Task: estimate the r²SCAN result for Mn3Fe3Ga2 (P-4m2) (elements: metals).
Answer: energy cost of the most favourable interchange of two atoms of different species 0.15 eV

Task: estimate the HSE result for Ag$_{2}$BeSnTe$_{4}$ (No. 82).
Answer: calculated minimum direct band gap 1.19 eV

Q: What does r2SCAN+rVV10 give for ordered Hf$_{0.2}$Ti$_{0.8}$Te$_{2}$ (No. 12)?
A: The volume is 28 Å³/atom.

Q: What does r2SCAN+rVV10 give for NpH$_{3}$CPO$_{5}$ (No. 2)?
A: The bulk modulus B is 27 GPa.

Task: estimate the HSE result for Er$_{3}$InS$_{6}$ (No. 58) (remark: 4f levels left out).
Answer: calculated energy band gap 1.8 eV

Q: What does r2SCAN+rVV10 give for the (001) face of AgGa$_{2}$PSe$_{2}$ (No. 119) (remark: may be polar)?
A: The surface energy per unit area is 1.2 J m-2.

Task: estimate the r²SCAN result for the (110) face of face-centered cubic lead.
Answer: work function φ 3.8 eV
When Pb (Fm-3m) is measured, the work function is 4.25 eV.

Task: estimate the r²SCAN result for Ni$_{4}$Al (No. 87).
Answer: energy cost of the most favourable interchange of two atoms of different species 0.36 eV

Task: estimate the learned potential, on a structure that it relaxed and DFT didn't result for the (010) face of Zr$_{3}$CBi (No. 63) (slab: large).
Answer: adsorption energy of CO predicted by a machine-learned interatomic potential on its own optimized structure, with no DFT optimization -3.56 eV

Q: What does r²SCAN give for InSb3Se6 (P21/m)?
A: The calculated energy band gap is 0.4 eV.

Q: What does r²SCAN give for NaNb$_{2}$O$_{4}$(AsO$_{4}$) (No. 14)?
A: The volume is 13 Å³/atom.

Q: What does r2SCAN (on a learned potential's structures, which DFT didn't relax again where its forces were small, with any size correction from that potential's own relaxations) give for Ca$_{6}$SnO$_{8}$ (No. 225)?
A: The migration energy for vacancy-mediated O diffusion along the most favorable pathway is 2.21 eV.